DFT results

We ran PBE on cubic As1 In4 N3 (space group P-43m) and found that its frequency of the highest optical mode at Γ in the computed cell is 442.9 1/cm and its E_mix (ref. InAs and InN, both F-43m) is 174.1 meV atom⁻¹.
We ran r2SCAN on ZrNbO4 (space group P-4m2) (remark: doubtful) and found that its electronic DOS in a window of about ±0.4 eV centered on the Fermi energy is 0.501 states/eV per atom.
We ran RPBE on Sn2Ge3Si3 (space group P3m1) and found that its electronic DOS in a window of about ±0.4 eV centered on the Fermi energy is 0.059 states/eV per atom.
We ran rSCAN on a (1 1 0) slab of hawleyite (cadmium monosulfide) (8.4-Å-thick slab) and found that its valence band maximum below the vacuum level is 6.35 eV. As measured, CdS (phase not stated) has an ionisation energy of 6.7 eV (single crystal, (110) face, 1x1 surface).
We ran PET-OMat-S (machine-learned potential) on a neutral vacancy on the silicon sublattice (V_{Si}) (site 2 of 5) in monoclinic Ge1 N8 Si5 (space group Pm) (28-atom supercell, elemental reference states) and found that its ΔEf is 11.23 eV.
We ran PBE on the (11-20) surface of NaNbSeS (space group P-6m2) (5.1 Å film) and found that its work function is 3.70 eV.
We ran PBE+D3(BJ) on a two-dimensional crystal of monoclinic Cd1 Ge1 I4 (space group Pm) (1-layer slab) and found that its cleavage energy is 0.21 J/m².
When rhombohedral As3 Ga5 P2 (space group R3m) is calculated with PBE, the cell volume per atom is 22.6 Å^3/atom.
We ran PBEsol on the cubic Al12 W1(0 0 1) surface (space group Im-3) (11.3-Å-thick slab) and found that its average distance from each atom to its closest neighbor is 2.688 angstrom, its extent of the slab's atomic coordinates along the surface normal is 10.01 angstrom and its shortest interatomic distance is 2.618 angstrom.
When a two-dimensional crystal of monoclinic Bi1 Sb1 Se1 Te2 (space group Pm) (1-layer slab) is calculated with HSE06 (remark: doubtful), the electron affinity χ is 4.20 eV.
We ran PBE on a neutral vacancy on the oxygen sublattice (V_{O}) (4-fold site) in monoclinic hafnium(IV) oxide (O-rich limit, 24-atom supercell) and found that its ΔEf is 6.34 eV.
We ran PET-OMAD-S (machine-learned potential) on the tetragonal Hg4 Mg1 Te5(1 0 0) surface (space group I-4m2) (4.6-Å-thick slab) and found that its surface formation energy is 0.17 J/m².
We ran PBEsol on the rhombohedral Cd1 Mg1 S4 Zn2(11-20) surface (space group R3m) (9.8-Å-thick slab) and found that its valence band maximum below the vacuum level is 6.03 eV.
When a platinum substitutional on rhodium (Pt_{Rh}) in rhombohedral Mo1 Rh1 (space group R-3m) (-1% equibiaxial strain in (0001) ∥ cubic {111}, replacing 1 in every 16) is calculated with r2SCAN+rVV10, the electronic DOS in a window of about ±0.4 eV centered on the Fermi energy is 0.900 states/eV per atom.
We ran PBEsol on monoclinic Al3 As2 Ga3 P4 (space group Cm) and found that its directionally averaged hole effective mass (harmonic mean) is 0.241 m_0 and its E_mix (ref. GaAlAs2 and GaAlP2, both P1) is 6.373 meV atom⁻¹.
When the rhombohedral Mg1 O2 Zn1(10-10) surface (space group R-3m) (5.2-Å-thick slab) is calculated with PBE0@PBE, the calculated direct gap Eg,dir is 3.045 eV. Experimentally, Mg1 O2 Zn1 (alloy, P63mc) has a band gap of 4.5 eV (film).